Computed values

crystal & symmetry & system & measured & theory & result \\
\hline
ordered Sc₀.₂₅Al₀.₇₅N & Amm2, orthorhombic & pressure: 2 GPa & - & PBEsol on HSE06 bands+SOC & electron mobility at 300 K (mean over directions) 363.3 cm²/(V s) \\
SrCaLi₂P₂ & P3̄m1, trigonal & - & - & PBEsol on HSE06 bands+SOC & electron mobility at 300 K (mean over directions) 48.12 cm²/(V s); electron mobility at 300 K (in the basal plane) 60.72 cm²/(V s); electron mobility at 300 K (along c) 22.93 cm²/(V s); hole mobility at 300 K (mean over directions) 84.53 cm²/(V s); hole mobility at 300 K (in the basal plane) 48.94 cm²/(V s); hole mobility at 300 K (along c) 155.7 cm²/(V s) \\
zinc blende CdS & - & uniaxially strained by -0.5% along [001] & unstrained CdS (hexagonal, P63mc): hole mobility 50 cm²/(V s) (300 K, highest reported); unstrained CdS (sphalerite, F-43m): electron mobility 20 cm²/(V s) & PBEsol on HSE06 bands+SOC & electron mobility at 300 K (mean over directions) 417.9 cm²/(V s); electron mobility at 300 K (along the stress) 416.8 cm²/(V s); electron mobility at 300 K (across the stress, on average) 418.5 cm²/(V s); hole mobility at 300 K (mean over directions) 29.93 cm²/(V s); hole mobility at 300 K (along the stress) 31.17 cm²/(V s); hole mobility at 300 K (across the stress, on average) 29.30 cm²/(V s) \\
BaHfN₂ & I4̄2d, tetragonal & - & - & PBEsol on HSE06 bands+SOC & electron mobility at 300 K (mean over directions) 99.75 cm²/(V s); electron mobility at 300 K (in the basal plane) 101.8 cm²/(V s); electron mobility at 300 K (along c) 95.61 cm²/(V s) \\
hexagonal CdSe & - & uniaxially strained by +2% along [11̄00] & unstrained CdSe (P63mc): electron mobility 650 cm²/(V s) (295 K), hole mobility 50 cm²/(V s) (300 K) & PBEsol on HSE06 bands+SOC & electron mobility at 300 K (mean over directions) 720.8 cm²/(V s); electron mobility at 300 K (along the stress) 727.2 cm²/(V s); electron mobility at 300 K (across the stress, on average) 717.6 cm²/(V s); hole mobility at 300 K (mean over directions) 44.26 cm²/(V s); hole mobility at 300 K (along the stress) 29.95 cm²/(V s); hole mobility at 300 K (across the stress, on average) 51.42 cm²/(V s) \\
Y₂SSe₂ & Immm, orthorhombic & under biaxial strain of +1.5% in the (100) plane & - & PBEsol on HSE06 bands+SOC & electron mobility at 300 K (mean over directions) 49.40 cm²/(V s); electron mobility at 300 K (in the strained plane, on average) 34.35 cm²/(V s); electron mobility at 300 K (normal to the strained plane) 79.50 cm²/(V s); hole mobility at 300 K (mean over directions) 54.79 cm²/(V s); hole mobility at 300 K (in the strained plane, on average) 38.41 cm²/(V s); hole mobility at 300 K (normal to the strained plane) 87.55 cm²/(V s) \\
ScGaAlN3 & P3m1 & -0.75% biaxial strain in the (0001) plane & - & PBEsol on HSE06 bands+SOC & electron mobility at 300 K (mean over directions) 239.5 cm²/(V s); electron mobility at 300 K (in the strained plane, on average) 246.0 cm²/(V s); electron mobility at 300 K (normal to the strained plane) 226.5 cm²/(V s); hole mobility at 300 K (mean over directions) 104.6 cm²/(V s); hole mobility at 300 K (in the strained plane, on average) 38.94 cm²/(V s); hole mobility at 300 K (normal to the strained plane) 235.9 cm²/(V s) \\
Zr₂CN₄ & P3̄m1, trigonal & - & - & PBEsol on HSE06 bands+SOC & electron mobility at 300 K (mean over directions) 35.63 cm²/(V s); electron mobility at 300 K (in the basal plane) 48.87 cm²/(V s); electron mobility at 300 K (along c) 9.154 cm²/(V s) \\
CsCd₄P₃ & P4/mmm, tetragonal & - & - & PBEsol on HSE06 bands+SOC & electron mobility at 300 K (mean over directions) 81.45 cm²/(V s); electron mobility at 300 K (in the basal plane) 117.8 cm²/(V s); electron mobility at 300 K (along c) 8.790 cm²/(V s); hole mobility at 300 K (mean over directions) 47.53 cm²/(V s); hole mobility at 300 K (in the basal plane) 33.59 cm²/(V s); hole mobility at 300 K (along c) 75.42 cm²/(V s) \\
delafossite AgAlO2 & R-3m & - & - & PBEsol on HSE06 bands+SOC & electron mobility at 300 K (mean over directions) 103.3 cm²/(V s); electron mobility at 300 K (in the basal plane) 61.69 cm²/(V s); electron mobility at 300 K (along c) 186.6 cm²/(V s); electron mobility at 300 K (in the strained plane, on average) 124.1 cm²/(V s); electron mobility at 300 K (normal to the strained plane) 61.69 cm²/(V s) \\
ZnSiN2 & R3m & at 10 GPa & - & PBEsol on HSE06 bands+SOC & electron mobility at 300 K (mean over directions) 315.9 cm²/(V s); electron mobility at 300 K (in the basal plane) 355.7 cm²/(V s); electron mobility at 300 K (along c) 236.2 cm²/(V s); hole mobility at 300 K (mean over directions) 60.27 cm²/(V s); hole mobility at 300 K (in the basal plane) 83.02 cm²/(V s) \\
half-Heusler ScPdSb & - & - & - & PBEsol on HSE06 bands+SOC & electron mobility at 300 K (mean over directions) 95.57 cm²/(V s); hole mobility at 300 K (mean over directions) 610.7 cm²/(V s) \\
antiperovskite Mg₃NSb & - & pressure: 15 GPa & - & PBEsol on HSE06 bands+SOC & electron mobility at 300 K (mean over directions) 505.1 cm²/(V s); hole mobility at 300 K (mean over directions) 428.0 cm²/(V s) \\
ordered ZnS₀.₅Se₀.₅ & R3m, rhombohedral & - & - & PBEsol on HSE06 bands+SOC & electron mobility at 300 K (mean over directions) 511.4 cm²/(V s); electron mobility at 300 K (in the basal plane) 511.8 cm²/(V s); electron mobility at 300 K (along c) 510.6 cm²/(V s); hole mobility at 300 K (mean over directions) 80.49 cm²/(V s); hole mobility at 300 K (in the basal plane) 107.5 cm²/(V s); hole mobility at 300 K (along c) 26.41 cm²/(V s) \\
LiBa₂AgP₂ & P6̄m2, hexagonal & - & - & PBEsol on HSE06 bands+SOC & electron mobility at 300 K (mean over directions) 49.57 cm²/(V s); electron mobility at 300 K (in the basal plane) 63.98 cm²/(V s); electron mobility at 300 K (along c) 20.74 cm²/(V s); hole mobility at 300 K (mean over directions) 106.9 cm²/(V s); hole mobility at 300 K (in the basal plane) 144.4 cm²/(V s); hole mobility at 300 K (along c) 31.94 cm²/(V s) \\
InAl3N4 & Pm & +2% biaxial strain in the (010) plane & - & PBEsol on HSE06 bands+SOC & electron mobility at 300 K (mean over directions) 739.6 cm²/(V s); electron mobility at 300 K (in the strained plane, on average) 738.4 cm²/(V s); electron mobility at 300 K (normal to the strained plane) 742.1 cm²/(V s); hole mobility at 300 K (mean over directions) 46.21 cm²/(V s); hole mobility at 300 K (in the strained plane, on average) 13.22 cm²/(V s); hole mobility at 300 K (normal to the strained plane) 112.2 cm²/(V s) \\